First-principles data

When NaNH2 (Fddd) is measured, the volume is 11.79 Å³/atom (diffraction). With r2SCAN+D3, we obtain for NaNH2 (C2) an average volume per atom of 9.7 Å³/atom.
Calculations on CaRh2PtB2 (Cmmm, No. 65) with r2SCAN, for the best-conducting or the mean polarisation yield a lowest plasmon energy (best-conducting or mean polarization) of 12.29 eV.
With r2SCAN+rVV10, we obtain for Li3Br3(ClO2)2 (C2, No. 5) a theoretical electronic band gap of 1.89 eV.
With r2SCAN+rVV10, we obtain for GeBr2 (P-3m1, No. 164) a magnetic moment of 0.00 Bohr magnetons per atom.
Calculations on Sb4AsF15 (Ama2, No. 40) with r2SCAN, an upper bound yield a polar well depth of 41.8 meV/atom and a barrier height ΔE for switching the polarization from +P to −P of 41.8 meV/atom.
Calculations on K2ZnO2 (Ibam, No. 72) with a calculation of effective masses (r2SCAN on HSE06's structure, without spin-orbit coupling) yield an average hole effective mass (r2SCAN) of 5.36 mₑ, an electron density-of-states effective mass of 0.39 mₑ, a m*e along the lightest axis of 0.35 mₑ, an electron effective mass in the heaviest direction of 0.45 mₑ, a CB to CB+1 separation ΔE at the CBM k-point of 3.49 eV and a density of states effective mass of holes mdh of 7.77 mₑ.
Calculations on Li2LuPd2 (I4/mmm) with r2SCAN yield an average volume per atom of 17.4 Å³/atom.
Measurements on Mg3NF3 (Pm-3m) find a density of 3.18 g/cm³ (cubic, X-ray density, powder X-ray diffraction). With r2SCAN+rVV10, we obtain for Mg3NF3 (Pm-3m, No. 221) a mass density of 3.24 g/cc and a cohesive energy (E_coh) of 4.70 eV per atom.
With HSE06, we obtain for MgTiN2 (P-6m2, No. 187) a theoretical electronic band gap of 0.73 eV.
With optB86b-vdW, we obtain for NbOI2Cl (C2, No. 5) an E_form of -1.37 eV per atom.
With r2SCAN+rVV10, for the best-conducting or the mean polarisation, we obtain for insizwaite (PtBi2) a lowest plasmon energy (best-conducting or mean polarization) of 14.52 eV.
Calculations on LaRu2Si2 (I4/mmm, No. 139) with a learned potential, Reuss's bound at 300 K, on a structure that the potential relaxed and DFT didn't yield a MLIP-predicted bulk modulus (Reuss average) at 300 K of 128.5 GPa.
With r2SCAN, we obtain for Na2AlBS4 (I-42m) a magnetic moment of 0.00 Bohr magnetons per atom.
Calculations on alpha-ZrNBr with rev-vdW-DF2 yield an E_form of -1.73 eV per atom.
With r2SCAN, we obtain for AuBe5-type LuCu5 a magnetic moment of 0.00 Bohr magnetons per atom.
As measured, HCl (Cmc21) has a volume of 19.77 Å³/atom (diffraction). With r2SCAN+D4, we obtain for HCl (Cmc21) an average volume per atom of 18.8 Å³/atom.
With r2SCAN, we obtain for La2ThGa (Cmcm, No. 63) a mass density of 7.72 g/cc, a cohesive energy (E_coh) of 4.41 eV per atom and a DOS at EF of 1.18 per eV per atom.
Calculations on huntite-type TmAl3(BO3)4 with r2SCAN yield a static relative permittivity of 9.9.
With HSE06, we obtain for LiHCl2 (Pmn21, No. 31) an E_form of -1.23 eV per atom.
Calculations on Heusler HoPd2Sn with r2SCAN (remark: 4f moments left out) yield a magnetic moment of 0.00 Bohr magnetons per atom.
Calculations on LiCu3Zn2 (P-3m1) with PET-OMAD, Reuss's bound at 300 K, on a structure that the potential relaxed and DFT didn't yield a MLIP-predicted bulk modulus (Reuss average) at 300 K of 92 GPa.
With r2SCAN+rVV10, we obtain for TlInF6 (R-3) a mass density of 6.23 g/cc, a decomposition energy ΔEd (compound minus competing phases) of 40 meV/atom and a cohesive energy (E_coh) of 3.70 eV per atom.
With r2SCAN with independent particles and HSE06's gap, where absorption reaches 1 per μm, we obtain for Na3Hg6Sn4F23 (Cm, No. 8) (remark: by direct transitions alone, 0.18 eV above the indirect gap) a photon energy at which the absorption coefficient reaches 1 μm⁻¹ of 3.62 eV.
Calculations on Ta2MoH2 (C2, No. 5) with PBEsol yield a magnetic moment of 0.00 Bohr magnetons per atom.
With r2SCAN+rVV10, we obtain for BaMo3S3 (P63/m, No. 176) a theoretical electronic band gap of 0.00 eV.
Calculations on Zn(NO3)2 (R3, No. 146) with r2SCAN+rVV10 yield a mass density of 3.16 g/cc, a decomposition energy ΔEd (compound minus competing phases) of 6 meV/atom and a cohesive energy (E_coh) of 3.79 eV per atom.
Calculations on NaIBr2 (R-3m) with r2SCAN+rVV10 yield a mass density of 3.63 g/cc, a decomposition energy ΔEd (compound minus competing phases) of 49 meV/atom and a cohesive energy (E_coh) of 2.27 eV per atom.
Experimentally, Na3PS4 (I-43m) has a density of 2.2 g/cm³ (cubic, approximate value). Calculations on β-Na3PS4 with PBEsol yield a mass density of 2.28 g/cc.
With PET-OMAD, Reuss's bound at 300 K (on a structure that the potential relaxed and DFT didn't), we obtain for BaBiO2Cl (Cmcm, No. 63) a MLIP-predicted bulk modulus (Reuss average) at 300 K of 31 GPa.
Calculations on C2ON2 (Cm, No. 8) with r2SCAN+rVV10 yield a magnetic moment of 0.00 Bohr magnetons per atom.
Calculations on K2CaCu3Sb3 (P63/mcm) with r2SCAN yield a lowest Drude plasma frequency in any crystal direction of 0.25 eV, a plasma frequency maximized over polarization directions of 4.66 eV, a root-mean-square Fermi speed ⟨v_F²⟩^(1/2) of 7.07 10⁵ m/s, a ρ0λ of 26.7 10⁻¹⁶ Ω m², a ρλ along the best axis of 17.8 10⁻¹⁶ Ω m² and a degree of current spin polarization (negative when minority-spin dominated) of 0.0 %.
Calculations on ScI2Cl (Immm, No. 71) with r2SCAN+rVV10 yield a magnetic moment of 0.00 Bohr magnetons per atom.